Task: estimate the r2SCAN+D3(BJ) result for Ba3CaS4 in P4/mmm (on the lattice of Ba3CaSe4).
Answer: calculated electronic band gap 2.66 eV

Task: estimate the DFT-LDA result for Al6AsBSb6 in No. 160.
Answer: calculated electronic band gap 0.00 eV

Task: estimate the r2SCAN0 result for MgZnO2 in P3m1.
Answer: calculated electronic band gap 4.35 eV
Measurements on Mg0.5Zn0.5O (alloy) find a band gap of 4.5 eV (film, metastable solid solution).

Q: What does HSE06 hybrid DFT give for HfZr2Ti6CN2 in Cm?
A: The calculated electronic band gap is 0.00 eV.

Task: estimate the DFT-LDA result for Bi4SSe3Te2 in No. 6.
Answer: calculated electronic band gap 0.71 eV

Q: What does HSE06 hybrid DFT give for In2Ga4AlP7 in Imm2 (-1% uniaxial strain along [100])?
A: The calculated electronic band gap is 2.11 eV.

Q: What does DFT (PBEsol) give for Be2ZnCdSe4 in Pm?
A: The calculated electronic band gap is 1.74 eV.

Q: What does evGW@r2SCAN give for MgTe in No. 136 (at 1.5 gigapascals)?
A: The calculated electronic band gap is 4.55 eV.
As measured, MgTe (F-43m) at ambient pressure has a band gap of 3.67 eV (2 K).

Task: estimate the GW (G0W0@PBE) result for Mn3Rh in No. 221.
Answer: calculated electronic band gap 0.00 eV

Task: estimate the HSE06 hybrid DFT result for Pb4MgS3Se2 in I4mm.
Answer: calculated electronic band gap 1.22 eV

Task: estimate the DSH result for LuNaO2 in No. 194 (at 2 gigapascals).
Answer: calculated electronic band gap 7.16 eV

Task: estimate the GW (G0W0@PBEsol) result for PtRu in No. 221.
Answer: calculated electronic band gap 0.00 eV

Q: What does HSE06 hybrid DFT give for MnNb4 in No. 87 (+2% equibiaxial strain in (001))?
A: The calculated electronic band gap is 0.00 eV.

Q: What does vdW-DF-cx give for InSbTe3 in R3m (+3% shear strain between [1-100] and [0001])?
A: The calculated electronic band gap is 0.00 eV.

Q: What does MN15-L give for ilmenite-type ZnGeO3 in R-3 (+2.4% biaxial strain in the (0001) plane, other dimensions held)?
A: The calculated electronic band gap is 2.92 eV.

Task: estimate the DFT (PBEsol) result for Pt4Zn in No. 87.
Answer: calculated electronic band gap 0.00 eV

Q: What does HSE06 hybrid DFT give for B1 MgS?
A: The calculated electronic band gap is 3.79 eV.

Task: estimate the r2SCAN meta-GGA result for BaN2Ti in No. 129 (using the BaHfN2 cell parameters).
Answer: calculated electronic band gap 1.09 eV

Task: estimate the DFT (PBEsol) result for AuPd2Zn3 in No. 123 (+1.5% equibiaxial strain in (001)).
Answer: calculated electronic band gap 0.00 eV

Task: estimate the DD-RSH-CAM result for Mg3Zn2Se2Te3 in R3m (+3% biaxial strain in the (10-10) plane, other dimensions held).
Answer: calculated electronic band gap 2.14 eV

Task: estimate the PBEsol+DMFT result for CsVSe2 in C2/c.
Answer: calculated electronic band gap 0.00 eV

Q: What does DD-PBE0 give for Cs3HIRbTe in No. 107?
A: The calculated electronic band gap is 3.82 eV.

Task: estimate the HSE06 hybrid DFT result for Bi2CaN6Zn3 in No. 1.
Answer: calculated electronic band gap 0.59 eV

Task: estimate the SCAN result for AuTaTi in No. 129.
Answer: calculated electronic band gap 0.00 eV

Task: estimate the r2SCAN+D3(BJ) result for ordered SrSb2.5As0.5 in No. 8 (remark: doubtful: the gap is so narrow that the bands may be crossed or inverted).
Answer: calculated electronic band gap 0.02 eV

Q: What does HSE06 hybrid DFT give for Cd5PbS6 in No. 146?
A: The calculated electronic band gap is 1.81 eV.

Task: estimate the r2SCAN+SOC result for ordered AgIn2.5Al0.5 in No. 139.
Answer: calculated electronic band gap 0.00 eV

Q: What does DD-RSH-CAM give for ordered BaS0.5Te0.5 in No. 160?
A: The calculated electronic band gap is 2.85 eV.

Task: estimate the HSEsol+SOC result for BaBrHO in No. 186 (using the SrHOBr cell parameters).
Answer: calculated electronic band gap 6.00 eV

Q: What does HSE06 hybrid DFT give for MoSe2 in No. 58?
A: The calculated electronic band gap is 0.00 eV.
In the lab, MoSe2 (2H, P63/mmc) shows a band gap of 1.1 eV (indirect, bulk).

Q: What does WC give for Al2SSe3Tl2 in No. 156?
A: The calculated electronic band gap is 0.00 eV.

Q: What does SCAN give for Co2LiSi in No. 225?
A: The calculated electronic band gap is 0.00 eV.